Calculated properties

We ran HSE on a neutral Ga antisite on the Al site (Ga<sub>Al</sub>) in MgZnGa<sub>2</sub>Al<sub>2</sub>O<sub>8</sub> in No. 44 (28-atom host supercell) and found that its calculated widest gap near the Fermi level is 5.312 eV and its calculated gap between filled and empty levels is 5.312 eV.
We ran mTASK on Cr at the Zn position (Cr<sub>Zn</sub>) in zinc metagermanate ilmenite (sublattice concentration 1/8) (remark: doubtful) and found that its calculated widest gap near the Fermi level is 2.101 eV.
We ran r2SCAN+rVV10 on LiTl<sub>2</sub>SbCl<sub>6</sub> in No. 12 and found that its calculated widest gap near the Fermi level is 3.283 eV and its calculated gap between filled and empty levels is 3.283 eV.
We ran GW (G0W0@r2SCAN) on Sn substituting for Cr in MgCr3VS8 in R3m (1 in 6) and found that its calculated widest gap near the Fermi level is 1.093 eV and its calculated gap between filled and empty levels is 1.093 eV.
We ran BEEF-vdW on N substituting for O (6-fold site) in Cs2CaCd2O4 in C2/m (1 in 12) and found that its calculated widest gap near the Fermi level is 0.826 eV and its calculated gap between filled and empty levels is 0.826 eV.
We ran HSE on CuIn<sub>5</sub>Se<sub>8</sub> in No. 5 and found that its calculated widest gap near the Fermi level is 1.028 eV and its calculated gap between filled and empty levels is 1.028 eV. Experiment gives CuIn5Se8 (phase not stated) an optical gap of 1.32 eV (ordered vacancy compound).
When In<sub>2</sub>GaAl<sub>4</sub>P<sub>7</sub> in No. 44 is calculated with HSE, the calculated widest gap near the Fermi level is 2.010 eV and the calculated gap between filled and empty levels is 2.010 eV.
When Cd<sub>5</sub>Hg<sub>3</sub>Se<sub>6</sub>Te<sub>2</sub> in No. 1 is calculated with B1WC, the calculated widest gap near the Fermi level is 0.577 eV and the calculated gap between filled and empty levels is 0.577 eV.
We ran RS-DDH on a neutral vacant Cd site (Va<sub>Cd</sub>) (site 3 of 3) in Cd<sub>5</sub>S<sub>3</sub>Se<sub>2</sub> in No. 5 (30-atom host supercell) (remark: doubtful: the moment doesn't fit the electron count, so bands are partly filled on this k-mesh) and found that its calculated widest gap near the Fermi level is 1.425 eV, its calculated gap between filled and empty levels is 0.000 eV, its net spin moment of the cell is 1.25 μB and its largest spin moment on one atom is 0.453 μB.
We ran r²SCAN on a neutral Sn-on-Tl antisite in Tl2Sn2S3 in C2/c (28-atom cell) and found that its calculated widest gap near the Fermi level is 0.921 eV and its calculated gap between filled and empty levels is 0.000 eV.
We ran HSE on Al7As2Sb5 in P1 and found that its calculated widest gap near the Fermi level is 1.023 eV and its calculated gap between filled and empty levels is 1.023 eV.
When In at the Si position (In<sub>Si</sub>) in CdI2-type silicon disulfide in No. 164 (sublattice concentration 1/9) is calculated with r2SCAN+D3(BJ), the calculated widest gap near the Fermi level is 1.455 eV and the calculated gap between filled and empty levels is 0.000 eV.
When LuWO4Cl in P-1 is calculated with r²SCAN, the calculated widest gap near the Fermi level is 3.722 eV and the calculated gap between filled and empty levels is 3.722 eV.
We ran r²SCAN on CaAl2S2Se2 in Cccm and found that its calculated widest gap near the Fermi level is 3.771 eV and its calculated gap between filled and empty levels is 3.771 eV.
When Pt substituting for Ge in rutile GeO2 in P42/mnm (1 in 8) is calculated with r2SCAN+rVV10, the calculated widest gap near the Fermi level is 2.201 eV and the calculated gap between filled and empty levels is 2.201 eV. Experiment gives undoped GeO2 (rutile, P42/mnm) a band gap of 4.68 eV.
We ran HSE on Ga at the Zn position (Ga<sub>Zn</sub>) in zinc blende ZnTe (doped with 6.25% gallium) and found that its calculated widest gap near the Fermi level is 1.615 eV and its calculated gap between filled and empty levels is 0.000 eV. Measurements on undoped ZnTe (F-43m) find a band gap of 2.26 eV.
We ran HISS+SOC on Pb substituting for Sn in chalcopyrite CdSnAs2 in I-42d (1 in 10) (remark: doubtful) and found that its calculated widest gap near the Fermi level is 0.423 eV and its calculated gap between filled and empty levels is 0.423 eV. In the lab, undoped CdSnAs2 (chalcopyrite, I-42d) shows a band gap of 0.26 eV (0 K).
We ran HSE on rhombohedral BiAlO3 in R3c and found that its calculated widest gap near the Fermi level is 4.092 eV and its calculated gap between filled and empty levels is 4.092 eV.
When a neutral Zn antisite on the Al site (Zn<sub>Al</sub>) (site 2 of 2) in ZnAl<sub>4</sub>GeN<sub>6</sub> in No. 8 (36-atom host supercell) is calculated with WC (remark: doubtful: the moment doesn't fit the electron count, so bands are partly filled on this k-mesh), the calculated widest gap near the Fermi level is 2.556 eV and the calculated gap between filled and empty levels is 0.000 eV.
We ran GGA-PBEsol on H at the F position (H<sub>F</sub>) in K<sub>3</sub>SeO<sub>4</sub>F in No. 140 (sublattice concentration 1/4) and found that its calculated widest gap near the Fermi level is 2.244 eV and its calculated gap between filled and empty levels is 2.244 eV.
When Fe at the Ga position (Fe<sub>Ga</sub>) (site 2 of 2) in Ga<sub>2</sub>Al<sub>3</sub>BN<sub>6</sub> in No. 146 (sublattice concentration 1/8) is calculated with HSE, the calculated widest gap near the Fermi level is 3.426 eV, the calculated gap between filled and empty levels is 3.426 eV, the net spin moment of the cell is 5 μB and the largest spin moment on one atom is 3.857 μB.
We ran GGA-PBEsol on a neutral vacant Mg site (Va<sub>Mg</sub>) in CsLiMgS<sub>2</sub> in No. 12 (30-atom host supercell) and found that its calculated widest gap near the Fermi level is 2.988 eV and its calculated gap between filled and empty levels is 0.000 eV.
We ran HSEsol on Ba<sub>3</sub>PAs in No. 65 and found that its calculated widest gap near the Fermi level is 0.544 eV and its calculated gap between filled and empty levels is 0.544 eV.
When Cu2HfSe3 in P21/m is calculated with LDA, the calculated widest gap near the Fermi level is 0.298 eV and the calculated gap between filled and empty levels is 0.298 eV.
We ran r²SCAN on neutral H in an interstitial position (H<sub>i</sub>) in Al<sub>2</sub>AsSb in No. 25 (48-atom host supercell) and found that its calculated widest gap near the Fermi level is 0.717 eV and its calculated gap between filled and empty levels is 0.000 eV.
When Pb at the Na position (Pb<sub>Na</sub>) in Cs<sub>3</sub>Na<sub>3</sub>As<sub>2</sub> in No. 166 (sublattice concentration 1/12) is calculated with r²SCAN, the calculated widest gap near the Fermi level is 0.312 eV and the calculated gap between filled and empty levels is 0.312 eV.
When P substituting for As (next to 2 B) in InGaBAs3 in Imm2 (1 in 15) is calculated with evGW0@r2SCAN, the calculated widest gap near the Fermi level is 0.573 eV and the calculated gap between filled and empty levels is 0.573 eV.
We ran HSE on a neutral vacant O site (Va<sub>O</sub>) (site 2 of 5) in Mg<sub>2</sub>AsPO<sub>7</sub> in No. 8 (55-atom host supercell) and found that its calculated widest gap near the Fermi level is 5.735 eV and its calculated gap between filled and empty levels is 5.735 eV.
When Te substituting for S (site 1 of 8) in Cd3ZnS4 in Pm (6.25% Te) is calculated with r2SCAN+SOC, the calculated widest gap near the Fermi level is 1.316 eV and the calculated gap between filled and empty levels is 1.316 eV.
When ZnMo<sub>2</sub>O<sub>7</sub> in No. 4 is calculated with HSE, the calculated widest gap near the Fermi level is 5.452 eV and the calculated gap between filled and empty levels is 5.452 eV.
When Sn at the Ge position (Sn<sub>Ge</sub>) in orthorhombic germanium monosulfide (sublattice concentration 1/16) is calculated with HISS, the calculated widest gap near the Fermi level is 1.955 eV and the calculated gap between filled and empty levels is 1.955 eV. Measurements on undoped GeS (orthorhombic, Pnma) find a band gap of 1.65 eV (direct).
When a neutral Al vacancy in In2Al2NP3 in Pmm2 (32-atom cell) is calculated with HSE (remark: doubtful: the moment doesn't fit the electron count, so bands are partly filled on this k-mesh), the calculated widest gap near the Fermi level is 0.323 eV, the calculated gap between filled and empty levels is 0.000 eV, the net spin moment of the cell is 1.5 μB and the largest spin moment on one atom is 0.411 μB.